Al3PSb2 in Imm2, no. 44 was studied in PET-OMat-S (machine-learned potential), where its isotropic average of the lattice thermal conductivity tensor at room temperature equals 29.50 W/(m·K) and its direction-averaged lattice contribution to the thermal conductivity at room temperature with every element isotopically pure equals 30.18 W/(m·K).
Within r2SCAN, Ba3Sr3Zn2 in Immm is found to have an average distance from Ba to its 12 nearest neighbors of 4.115 Å.
Within r2SCAN, CsGaSe2 in C2/c, no. 15 (pressurized to 0.5 GPa) is found to have a mean atomic volume of 33.8 Å³ per atom.
When BaCu2Se2 (Pnma) is measured, the band gap is 1.8 eV (powder, 295 K, diffuse reflectance). Within LC-ωPBE, BaCu2Se2 in I41/amd, no. 141 is found to have a theoretical energy gap of 7.20 eV.